{"compound": "orthorhombic Li2PNO2", "space_group": "Cmc21", "system": "neutral N vacancy, supercell of 48 atoms", "method": "DFT (r2SCAN)", "computed largest Eg near the Fermi energy [eV]": 1.794, "computed energy separation between the highest filled and lowest empty states [eV]": 1.140}
{"compound": "rhombohedral ordered Ga0.5Al1.5O3", "space_group": "R3", "system": "neutral Al on the Ga site, supercell of 40 atoms", "method": "PBE0@PBE", "computed largest Eg near the Fermi energy [eV]": 7.581, "computed energy separation between the highest filled and lowest empty states [eV]": 7.581, "measured": "Ga0.5Al1.5O3 (alloy, R-3c): band gap = 7.88 eV (film, XPS energy-loss onset)"}
{"compound": "hexagonal ordered W0.75Mo0.25S2", "space_group": "P-6m2", "system": "W-site Ta (site 1 of 2), doped with 11.1% tantalum", "method": "DFT-LDA", "computed largest Eg near the Fermi energy [eV]": 0.445, "computed energy separation between the highest filled and lowest empty states [eV]": 0.000, "measured": "W0.75Mo0.25S2 (alloy, P63/mmc): optical gap = 1.9 eV (1 layer, reflectance contrast at room temperature)"}
{"compound": "trigonal Ge2Si", "space_group": "P3m1", "system": "neutral Si on the Ge site (site 8 of 8), supercell of 36 atoms", "method": "DFT (PBE)", "computed largest Eg near the Fermi energy [eV]": 0.419, "computed energy separation between the highest filled and lowest empty states [eV]": 0.419}
{"compound": "2H-WS2", "space_group": "P63/mmc", "method": "optB88-vdW", "computed largest Eg near the Fermi energy [eV]": 1.022, "computed energy separation between the highest filled and lowest empty states [eV]": 1.022, "measured": "band gap = 1.35 eV (indirect, bulk)"}
{"compound": "trigonal Ge5Si", "space_group": "P3m1", "method": "HSE06@PBE", "computed largest Eg near the Fermi energy [eV]": 0.971, "computed energy separation between the highest filled and lowest empty states [eV]": 0.971}
{"compound": "Ti3VO8", "space_group": "Pm", "system": "neutral Ti vacancy (site 1 of 3), 24-atom cell", "method": "DFT (PBE)", "computed largest Eg near the Fermi energy [eV]": 1.131, "computed energy separation between the highest filled and lowest empty states [eV]": 0.252}
{"compound": "monoclinic CaMg5Te6 (calcium magnesium telluride)", "space_group": "Cm", "system": "Mg-site Ga (site 5 of 5), doped with 10% gallium", "method": "DFT-LDA", "computed largest Eg near the Fermi energy [eV]": 1.058, "computed energy separation between the highest filled and lowest empty states [eV]": 0.000}
{"compound": "triclinic GaVC2 (gallium vanadium carbide)", "space_group": "P1", "method": "DFT-LDA", "computed largest Eg near the Fermi energy [eV]": 0.308, "computed energy separation between the highest filled and lowest empty states [eV]": 0.308}
{"compound": "orthorhombic GaB2N3", "space_group": "Imm2", "system": "N-site O (3-fold site), substitution level 1/15", "method": "DFT-LDA", "computed largest Eg near the Fermi energy [eV]": 2.398, "computed energy separation between the highest filled and lowest empty states [eV]": 0.000}
{"compound": "trigonal ordered In0.25Al0.75N", "space_group": "P3m1", "system": "Al-site Si (site 1 of 3), substitution level 1/12", "method": "hybrid DFT (HSE06)", "computed largest Eg near the Fermi energy [eV]": 1.865, "computed energy separation between the highest filled and lowest empty states [eV]": 0.000}
{"compound": "zinc-blende CdS", "space_group": "F-43m", "system": "neutral S vacancy, 32-atom cell", "method": "HSE06@PBE", "computed largest Eg near the Fermi energy [eV]": 2.456, "computed energy separation between the highest filled and lowest empty states [eV]": 2.456, "measured": "undoped CdS (cubic, F-43m): band gap = 2.5 eV (298 K)"}
{"compound": "Al3NO3", "space_group": "R-3m", "system": "neutral N vacancy, 56-atom cell", "method": "HSE06@PBE", "computed largest Eg near the Fermi energy [eV]": 2.965, "computed energy separation between the highest filled and lowest empty states [eV]": 1.170, "net spin magnetic moment per cell [μB]": 1, "maximum local spin moment [μB]": 0.179}
{"compound": "BiSbSTe2", "system": "two-dimensional crystal", "method": "LAK", "computed largest Eg near the Fermi energy [eV]": 1.177, "computed energy separation between the highest filled and lowest empty states [eV]": 1.177}
{"compound": "rosiaite-type CaSb2O6", "system": "O-site N, doped with 2.08% nitrogen", "method": "DFT (PBE)", "computed largest Eg near the Fermi energy [eV]": 1.462, "computed energy separation between the highest filled and lowest empty states [eV]": 1.462, "measured": "undoped CaSb2O6 (P-31m): band gap = 5.0 eV (powder, optical)"}
{"compound": "α-CsCl", "space_group": "Pm-3m", "system": "neutral Cl interstitial, 32-atom cell", "method": "HSE06@PBE", "computed largest Eg near the Fermi energy [eV]": 3.582, "computed energy separation between the highest filled and lowest empty states [eV]": 1.815, "net spin magnetic moment per cell [μB]": 1, "maximum local spin moment [μB]": 0.228, "measured": "undoped CsCl (Pm-3m): band gap = 8.3 eV"}
{"compound": "alumotantite (AlTaO4)", "system": "neutral Ta vacancy, supercell of 48 atoms", "method": "HSE06@PBE", "computed largest Eg near the Fermi energy [eV]": 2.134, "computed energy separation between the highest filled and lowest empty states [eV]": 1.424, "net spin magnetic moment per cell [μB]": 2.984, "maximum local spin moment [μB]": 0.653}
{"compound": "CaCdC2O6", "space_group": "R-3", "method": "HSE06@PBE", "computed largest Eg near the Fermi energy [eV]": 5.516, "computed energy separation between the highest filled and lowest empty states [eV]": 5.516}
{"compound": "hexagonal ordered W0.25Mo0.75Se2", "space_group": "P-6m2", "method": "r²SCAN+D3(BJ)", "computed largest Eg near the Fermi energy [eV]": 0.978, "computed energy separation between the highest filled and lowest empty states [eV]": 0.978}
{"compound": "cubic ThO2", "system": "O-site H, substitution level 1/16", "method": "DFT (PBEsol)", "computed largest Eg near the Fermi energy [eV]": 4.018, "computed energy separation between the highest filled and lowest empty states [eV]": 0.000, "measured": "undoped ThO2 (fluorite (cubic), Fm-3m): band gap = 5.4 eV (single crystal, spectroscopic ellipsometry)"}
{"compound": "monoclinic ordered Ge0.25Si0.75O2", "space_group": "C2", "system": "Si-site Sb (site 1 of 2), substitution level 1/12", "method": "DFT (PBE)", "computed largest Eg near the Fermi energy [eV]": 2.296, "computed energy separation between the highest filled and lowest empty states [eV]": 0.699}
{"compound": "trigonal ordered Cd0.5Mg0.5S", "space_group": "P3m1", "system": "Cd-site Ag, substitution level 1/9", "method": "r²SCANh", "computed largest Eg near the Fermi energy [eV]": 2.292, "computed energy separation between the highest filled and lowest empty states [eV]": 0.365, "net spin magnetic moment per cell [μB]": 1, "maximum local spin moment [μB]": 0.192}
{"compound": "trigonal ordered In0.25Ga0.75N", "space_group": "P3m1", "system": "Ga-site Fe (site 3 of 3), substitution level 1/12", "method": "PBEsol0", "computed largest Eg near the Fermi energy [eV]": 2.510, "computed energy separation between the highest filled and lowest empty states [eV]": 2.510, "net spin magnetic moment per cell [μB]": 5, "maximum local spin moment [μB]": 4.015, "measured": "In0.25Ga0.75N (alloy, wurtzite, P63mc): band gap = 2.71 eV (film, spectroscopic ellipsometry)"}
{"compound": "cubic ordered Sn0.125Si0.375Ge0.5", "space_group": "P-43m", "system": "neutral Si on the Ge site, supercell of 32 atoms", "method": "r²SCAN0", "computed largest Eg near the Fermi energy [eV]": 1.576, "computed energy separation between the highest filled and lowest empty states [eV]": 1.576}